Simulation summary

HSE predicts that a two-dimensional structure of ZrVSe2Te2 has a calculated band gap of 0.0 eV.
GGA-PBE gives Cd3AlGaSnO8 (No. 8) (+2% (010) biaxial strain) an elastic strain energy of 6.821 meV atom⁻¹ and an average in-plane stress (σ_xx + σ_yy)/2 (tensile > 0) of 4.396 GPa.
HSE gives a two-dimensional structure of ordered BiAsSe0.5S1.5Te (remark: doubtful) a CBM depth below vacuum of 4.9 eV.
GGA-PBEsol predicts that W3TaSi5 (No. 8) has a cell volume per atom of 14 A^3/atom.
PET-OMat-S (machine-learned potential) gives Fe2PtPd5 (No. 123) a frequency of the lowest Γ-point optical mode (negative values denote imaginary frequencies) of 95.88 cm^-1.
As measured, unstrained Sn (Fd-3m) has a volume of 34.19 Å³/atom (diffraction). PET-OMAD-S (machine-learned potential) predicts that diamond cubic elemental tin (under uniaxial strain of -0.8% in the [001] direction) has a cell volume per atom of 35 A^3/atom.
SCAN predicts that molybdenum (No. 229) has a density of states N(E) averaged over approximately E_F ± 0.2 eV of 0.554 states/eV per atom and a mean Fermi velocity ⟨v_F⟩ of 8.318 10⁵ m/s.
DFT-LDA predicts that scandium orthoaluminate (No. 12) (+1.5% (001) biaxial strain) has a m_h* (harmonic average over directions) of 2.138 m₀.